Computed values

With r²SCAN, we obtain for the Zr8CN2(001) surface in C2/m (film thickness 4.9 Å) a vacuum work function of 3.90 eV.
With r²SCAN, we obtain for bromine substituting for sulfur (Br_{S}) (site 1 of 3) in GaBa2LiS4 in P2_1/m (1-in-16 replacement) a computed largest gap near EF of 1.363 eV and a computed E_LUMO − E_HOMO of 0.788 eV. In the lab, undoped GaBa2LiS4 (P21/m) shows a band gap of 3.54 eV (diffuse reflectance).
Calculations on antimony substituting for tin (Sb_{Sn}) (site 2 of 3) in Sn5Pd2Mg4 in P2/m (1-in-15 replacement) with r²SCAN (remark: doubtful: the k-mesh, or the interpolation on it, may be too coarse) yield a lattice parameter along the a axis of 7.522 angstrom, a lattice constant b of 3.265 angstrom, a lattice constant c of 9.663 angstrom and a ΔV_atom/V_atom of -0.210 %.
Calculations on the (101) surface of Cs2Ga3 in I4/mmm (5.8 Å film) with HSE06 yield an EA of 1.11 eV.